Ag₂S [No. 224] by r2SCAN → mean atomic volume 26 Å³ per atom; vs measured: Ag2S (P21/c): volume 18.93 Å³/atom (diffraction)
Cd₃SnSe₄ [No. 65] by PBEsol → calculated band-gap energy 0.0 eV
HfZrSi4 [F222] by PET-OMat-S (machine-learned potential) (remark: without LO-TO splitting) → highest-frequency Γ mode without LO–TO splitting 353 cm-1
HfZr₂TiSe₈ [No. 115] by PBEsol+U → mean atomic volume 23 Å³ per atom
Y2O2Se [I4/mmm] by HSE06@PBE → calculated minimum direct energy gap 3.627 eV
PdNi₂ [No. 71], +1% biaxial strain in the (010) plane by PBEsol → calculated band-gap energy 0.0 eV
In₂GaAlO₆ [No. 187], +1.5% uniaxial strain along [0001] by PBEsol → lowest zone-center optical phonon frequency (negative if imaginary) 85.34 cm-1, average high-frequency dielectric constant 4.255, long-wavelength refractive index n∞ averaged over polarisation directions 2.063, optical anisotropy Δn (ne − no) -0.017
Cs2RbYF6 [Fm-3m] by HSE06@PBE → calculated band-gap energy 8.3 eV
WMoSSe₃ [No. 156], +3% biaxial strain in the (0001) plane by GFN1-xTB (tight binding) → calculated minimum direct energy gap 0.745 eV
CdSc₂Se₄, 2D slab, on the lattice of MgSc2Se4 by r2SCAN → EA 4.1 eV
MoAsBr [R3m], at 2 GPa by LDA → mean atomic volume 19 Å³ per atom
PbZrO₃ [No. 38], +2% biaxial strain in the (001) plane by PBE → calculated minimum direct energy gap 2.863 eV
3R-MoS₂ by PET-MAD-S 1.6+D3(BJ) (machine-learned potential) (remark: without LO-TO splitting) → highest-frequency Γ mode without LO–TO splitting 437 cm-1; vs measured: MoS2 (P63/mmc): highest zone-centre phonon 470 cm⁻¹ (300 K, infrared reflectivity)
CaPb₂Bi₂ [No. 164] by PET-OMAD-S (machine-learned potential) → E_f -0.2 eV per atom
MgZn2O3 [Imm2], at 10 GPa by rigid-ion Morse (force field) → mean atomic volume 11 Å³ per atom
ScTe [No. 225] by r2SCAN → mean atomic volume 26 Å³ per atom; vs measured: ScTe (P63/mmc): volume 24.71 Å³/atom (293 K, diffraction)
Ge₉Si [No. 160], +1% uniaxial strain along [11-20] by LDA → mean atomic volume 22 Å³ per atom
SrPbSn₂O₆ [No. 38], +1.5% uniaxial strain along [010] by PBE → longest Sn bond length in the first coordination shell 2.144 Å, mean transverse normal strain -0.354 %
InSnPBr [No. 160] by r²SCAN+rVV10 → N(E) within ~0.2 eV of EF 0.436 states/eV per atom, average electron speed at the Fermi level 5.098 10⁵ m/s
Ag₂CuIn [No. 156], +0.75% biaxial strain in the (0001) plane by PBEsol → relative change in the (0001) interplanar spacing -0.782 %
PbSnHfRuO6 [F-43m] by PBE → N(E) within ~0.2 eV of EF 0.295 states/eV per atom, maximum local spin moment 1.299 μ_B
L10 NiFe by PBEsol → N(E) within ~0.2 eV of EF 0.636 states/eV per atom, average electron speed at the Fermi level 4.565 10⁵ m/s, spin polarization near EF -31.71 %, maximum local spin moment 2.533 μ_B; vs measured: Fe0.5Ni0.5 (alloy, Fm-3m): ordered moment 2.6 μB (for Fe, neutron diffraction and magnetometry)
HfSe₂ [No. 14], +2% biaxial strain in the (100) plane, other dimensions held by PBE (remark: doubtful) → total (electronic + ionic) dielectric constant 25; vs measured: unstrained HfSe2 (CdI2 type, P-3m1): static permittivity 38.2 (in the basal plane, 298 K, infrared reflectance)
Sr₂HfPbO₆ [No. 225] by SevenNet-l3i5 (machine-learned potential) → longitudinal wave speed cL in a polycrystal 5.494 km s⁻¹, transverse sound velocity vt of the polycrystalline aggregate 3.014 km s⁻¹, ΘD (elastic) 406.5 K
RbScF₄ [No. 127] by PBE → calculated minimum direct energy gap 6.053 eV
Ba₂SnTiO₆ [No. 38] by rigid-ion Morse (force field) (remark: doubtful) → mean atomic volume 13 Å³ per atom
FeVO4 [F222] by MACE-MPA-0 (machine-learned potential) → highest phonon frequency at q = 0 for the cell used in the calculation 732.3 cm-1
HS [No. 186] by rev-vdW-DF2 → mean atomic volume 13 Å³ per atom
B8 FeO [No. 194] by PET-OMat-S (machine-learned potential) (remark: doubtful: it relaxed to a cell whose proportions differ from the given one's by over 8%) → mean atomic volume 11 Å³ per atom; vs measured: FeO (R-3m): volume 10.07 Å³/atom (8 K, diffraction)
SrTi₂ZrO₆ [No. 123] by MACE-MPA-0 (machine-learned potential) → mean atomic volume 12 Å³ per atom
InGa3Al2N6 [Cm] by PBEsol → average electron effective mass 0.18 m_0
PTaO4 [Cmmm] by MACE-MPA-0+D3(BJ) (machine-learned potential) → lowest zone-center optical phonon frequency (negative if imaginary) -177.6 cm-1